Calculated properties

With MACE-MPA-0+D3(BJ) (machine-learned potential), we obtain for trigonal Pt₂HfO₆ in P3̄1m a lowest Γ-point phonon frequency excluding acoustic modes (imaginary reported as negative) of 141.5 1/cm.
Calculations on cubic V₃TiCN₃ in Pm3̄m with PBEsol+DMFT yield a largest long-lived d-shell local moment in the paramagnetic state of 0.408 μ_B, a maximum equal-time d-shell moment of 1.788 μ_B and a quasiparticle mass enhancement of 1.526.
With HSE06, we obtain for Hf2TiGeC4 in P3m1 (on the lattice of Hf2TiSiC4) a theoretical E_gap of 1.59 eV.
Calculations on scheelite-type lutetium orthovanadate in I4₁/a (+3% shear strain between [100] and [001]) with HSE06 yield a theoretical lowest direct band-gap energy E_dir of 4.173 eV. As measured, LuVO4 (I41/amd) has an optical gap of 3.76 eV (at an unstated temperature, by optical absorption, on a single crystal).
With PBEsol, we obtain for monoclinic Cs₈AsPI₂ in C2/m (remark: doubtful: it relaxed to a cell whose proportions differ from the given one's by over 8%) an isotropic shear modulus μ (Hill approximation) of 3.45 GPa, a VRH-averaged elastic modulus E of 9.07 GPa, a highest zone-center phonon frequency of the computed cell of 176.5 1/cm, a formation energy referenced to the R3̄m phases of Cs₄AsI and Cs₄PI of 0.181 meV per atom, a Voigt-Reuss-Hill Poisson ratio ν_VRH of 0.315 and a longitudinal wave velocity of the polycrystalline aggregate of 1.882 km/s.
With r²SCAN+rVV10+SOC, we obtain for CaGa3Al in I4mm (on the lattice of BaGa3Al) an average DOS within approximately ±0.2 eV of the Fermi level of 0.255 states/eV per atom.
With PBEsol, we obtain for rhombohedral SbInS₃ in R3c an E_form of -0.40 eV atom⁻¹.
With PBEsol, we obtain for tetragonal Zn₆CuMn in P4/mmm (-1% biaxial strain in the (001) plane) (remark: doubtful: it relaxed to a cell whose proportions differ from the given one's by over 8%; without LO-TO splitting) an ω_max(Γ) of 234 1/cm.
With PBEsol, we obtain for Zn2SnSiSb2P2 in P1 a bulk elastic modulus of 64 GPa.
With HISS, we obtain for Zr2CAs in P63/mmc (on the lattice of Ti2CAs) an average DOS within approximately ±0.2 eV of the Fermi level of 0.413 states/eV per atom.
With HSE06, we obtain for In6PAs4Sb in Pmm2 a theoretical E_gap of 0.31 eV.
Calculations on orthorhombic InSc₃B₄ in Pmmm with PBEsol yield a volume of 12.5 Å3/atom.
Calculations on Ga7P2As2Sb3 in R3m with PBE0 yield a theoretical E_gap of 0.76 eV.
With SevenNet-l3i5 (machine-learned potential), we obtain for tetragonal Al₂Rh₃Fe in P4/mmm (+3% uniaxial strain along [100]) a volume of 13.3 Å3/atom.
With r²SCAN, we obtain for YPdP in P63/mmc (on the lattice of LaPdP) an average DOS within approximately ±0.2 eV of the Fermi level of 0.352 states/eV per atom.
With HSE06, we obtain for tetragonal Ni₈Pd in I4/mmm (remark: doubtful: the cell isn't fully relaxed) a theoretical E_gap of 0.00 eV.